Computed values

Compound; Symmetry; System; measured; Functional; Remark; Highest zone-center phonon [cm⁻¹]
Sr2LaTaO6; R-3, No. 148; -; -; CAM-B3LYP; without LO-TO splitting; 794
SnGeSi4; I-4m2, No. 119; -; -; r²SCAN; without LO-TO splitting; 467
zinc telluride; P6_422, No. 181; -; ZnTe (zinc blende, F-43m): highest zone-centre phonon = 177 cm⁻¹ (single crystal, 300 K, off-resonance Raman); Stillinger-Weber (force field); "doubtful: it relaxed to a cell whose proportions differ from the given one's by over 8%; without LO-TO splitting"; 237
CdHgZn2S4; P-42m, No. 111; +1.8% shear strain between [110] and [001]; -; Stillinger-Weber (force field); without LO-TO splitting; 447
Ca2AuGa; Fm-3m, No. 225; -; -; PET-OMat-S (machine-learned potential); without LO-TO splitting; 187
Ir4NiSi2; R-3m, No. 166; +4.5% biaxial strain in the (0001) plane, other dimensions held; -; PBEsol; without LO-TO splitting; 352
Ba2AgMg; Amm2, No. 38; -; -; HSE06; without LO-TO splitting; 169
LaCoAl5; P4/mmm, No. 123; at 6 GPa; -; r²SCAN; without LO-TO splitting; 405
Bi12SnO20; I23, No. 197; -; -; HSE06; without LO-TO splitting; 654
YAgSSe; R-3m, No. 166; -; -; r²SCAN; without LO-TO splitting; 297
Na3ClBr2; P-3m1, No. 164; -; -; PBEsol; without LO-TO splitting; 212
Ca4PAsBr2; P2/m, No. 10; -; -; PBEsol; without LO-TO splitting; 272